MACE-MPA-0 (machine-learned potential) run on ZrHf3Ba4O10S2 [No. 99], biaxially strained by +1% in the (001) plane finished: volume = 17.0 Å³/atom
RPBE run on VHfN2F2 [No. 6], +2.25% shear deformation between [100] and [010] finished: net spin moment = 0.17 μB per atom
SevenNet-l3i5+D3(BJ) (machine-learned potential) run on La2Ti2O7 [Cmc21], -0.5% biaxial strain in the (010) plane (remark: without LO-TO splitting) finished: highest Γ-point phonon frequency = 787 cm^-1
PBEsol run on Mo2W2TaC5 [No. 156], at 6 GPa finished: calculated band-gap energy = 0.00 eV
PBE run on IrMgSr2O6 [No. 225], biaxially strained by +2% in the (111) plane finished: volume = 12.9 Å³/atom
PBEsol run on NiFeB2 [No. 11], uniaxially strained by +1.5% along [100], zero transverse strain finished: ⟨d_NN⟩ = 1.950 Å, minimum first-shell distance around Fe = 2.079 Å, maximum distance from Fe to its first-shell neighbors = 2.167 Å
MS2 run on 2H-SiGe, biaxially strained by +3.6% in the (0001) plane finished: ΔE vs. the undeformed cell = 35.36 meV/atom, mean biaxial stress (tension positive) = 6.909 GPa
PBE run on CrBaSb2 [No. 139], [001] axis strained uniaxially by +1.5% finished: net spin moment = 0.00 μB per atom
PBE run on ScGaN2 [No. 156] finished: volume = 13.2 Å³/atom
PBE0@PBE run on ReCs2Cl6 [No. 225] finished: maximum atom-resolved spin moment = 2.167 Bohr magnetons
r2SCAN run on Bi4Y2Mg3 [No. 215] finished: D_calc = 5.395 g/cm³, ⟨d_NN⟩ = 2.990 Å, lattice constant a = 6.942 Å, mean Bi-site bond distance (CN = 5) = 3.000 Å
PBEsol run on FeCu [No. 187], at the lattice parameters of NiFe finished: ⟨d_NN⟩ = 2.473 Å, mean Cu-site bond distance (CN = 12) = 2.477 Å
PBE run on SnPb4Se5 [No. 139], biaxially strained by -3% in the (001) plane finished: calculated band-gap energy = 0.00 eV
PBE run on Fe2Nb4C [No. 227] finished: volume = 14.5 Å³/atom
PBE run on TaCo3Li2O8 [No. 166], uniaxially strained by +2% along [0001], zero transverse strain finished: hole effective mass (harmonic mean over directions) = 2.464 m0
PBE run on Zn2SeTe [P3m1], +2% uniaxial strain along [0001] finished: ΔE vs. the undeformed cell = 2.573 meV/atom, uniaxial tensile stress (negative in compression) = 1.675 GPa
HSE03 run on Zn2SSe [No. 38] finished: calculated band-gap energy = 0.42 eV
PBE run on TaYO4 [No. 115], at 16 GPa finished: volume = 10.7 Å³/atom [lab value: TaYO4 (P2/c) at ambient pressure: volume = 12.25 Å³/atom (diffraction)]
r2SCAN run on GaRu [No. 221], at the lattice parameters of RuSi finished: C44 = 178.4 GPa, isotropic Poisson ratio (VRH) = 0.314, aggregate compressional wave velocity V_P = 6.827 km/s, transverse elastic wave velocity in the polycrystal = 3.555 km/s, Debye temperature Θ_D from the average sound velocity = 511.5 K
PBEsol run on AuSbS2 [No. 12], at 4 GPa (remark: doubtful) finished: DOS at E_F = 0.307 states/eV per atom, ⟨v_F⟩ = 6.837 10⁵ m/s
PBE run on Cs4HFBr2 [No. 65] finished: calculated band-gap energy = 3.16 eV
PET-MAD-S 1.6+D3(BJ) (machine-learned potential) run on Ga2TeSe [No. 186] finished: C44 = 9.10 GPa, isotropic Poisson ratio (VRH) = 0.243
HSE06@PBE run on 2H-WSSe finished: calculated band-gap energy = 1.22 eV [lab value: WSSe (P3m1): optical gap = 1.9 eV (film, 1 layer, 0 K, photoluminescence)]
SevenNet-l3i5 (machine-learned potential) run on CoFe3B4 [No. 6] finished: E_f = -0.41 eV atom⁻¹